With LDA, we obtain for LiZnP (lithium zinc phosphide) in P4/nmm, #129 a calculated band gap of 0.92 eV. In experiments on LiZnP (F-43m), the band gap is 2.04 eV (optical measurement at room temperature).

Calculations on AgYSrSeTe<sub>2</sub> in Cmcm, #63 with r²SCANh yield a calculated band gap of 1.77 eV.

With HSE, we obtain for Cs<sub>2</sub>SiS<sub>3</sub> in C2/m, #12 a calculated band gap of 4.05 eV.

With HSE, we obtain for Al<sub>4</sub>CuCoTa<sub>4</sub> in Amm2, #38 a calculated band gap of 0.00 eV.

With r²SCAN, we obtain for GeO<sub>2</sub> (germanium dioxide) in Ima2, #46 (+2% axial strain in the [100] direction) a calculated band gap of 4.39 eV. Measurements on unstrained GeO2 (amorphous) find an optical gap of 5.6 eV (absorption edge, fused glass).

With mBJ, we obtain for YHOSe in P2<sub>1</sub>/m, #11 ((001)-plane biaxial strain: -4.5%) a calculated band gap of 2.76 eV.

With GW (G0W0@PBE), we obtain for Sr2TlInBrCl5 in P1 a calculated band gap of 5.58 eV.

Calculations on Y2PtAu in Amm2 (on the lattice of Y2PtCu) with r²SCAN+SOC yield a calculated band gap of 0.00 eV.

Calculations on Ge<sub>4</sub>Si<sub>3</sub>C in Pm, #6 ((100)-plane biaxial strain: -2.4%) with SG4 yield a calculated band gap of 0.00 eV.

With HSE, we obtain for CaMgK2I6 in Pm (on the lattice of CaMgTl2I6) a calculated band gap of 3.92 eV.

Calculations on GaHgS<sub>2</sub> in I4/mcm, #140 with GGA-PBEsol yield a calculated band gap of 0.00 eV.

Calculations on Cu<sub>2</sub>NaKSe<sub>2</sub> in P-3m1, #164 ((0001)-plane biaxial strain: -2%) with mTASK yield a calculated band gap of 1.66 eV.